Simulation summary

Hf3ZrN4 (space group Cmmm) by PBEsol -> bulk modulus K 280 GPa
tin sulfide SnS (space group Fm-3m), on the lattice of PbS by PBE -> bulk modulus K 38 GPa; vs expt.: unstrained SnS (alpha): bulk modulus = 36.6 GPa
indium selenide InSe (space group P6_3/mmc) by PBE+D3(BJ) -> bulk modulus K 54 GPa; vs expt.: InSe (phase not stated): bulk modulus = 24 GPa
indium gallium selenide InGa3Se4 (space group P3m1) by PET-OMAD-S+D3(BJ) (machine-learned potential) -> bulk modulus K 39 GPa
zirconium hafnium nitride ZrHfN2 (space group P4/mmm), on the lattice of ZrTiN2 by PBEsol -> bulk modulus K 385 GPa
Ca-Pb compound CaPb3 (space group Pm-3m) by MACE-MPA-0 (machine-learned potential) -> bulk modulus K 36 GPa
BaAlPb (space group P-6m2) by PBEsol -> bulk modulus K 35 GPa
zirconium titanium nitride ZrTi5N6 (space group C2/m) by GFN1-xTB (tight binding) -> bulk modulus K 231 GPa
Cd4ZnTe5 (space group Cm) by Stillinger-Weber (force field) -> bulk modulus K 45 GPa
gallium iron oxide GaFe3O6 (space group R3) by SevenNet-0 (machine-learned potential) -> bulk modulus K 151 GPa
cubic SrZrO3 by MACE-MPA-0 (machine-learned potential) -> bulk modulus K 157 GPa; vs expt.: SrZrO3 (Pnma): bulk modulus = 157 GPa (powder, quoted from McKnight et al. and Knight and Bull)
C8 Si7 Sn1 (space group R3m) by PET-OMAD-S (machine-learned potential) -> bulk modulus K 199 GPa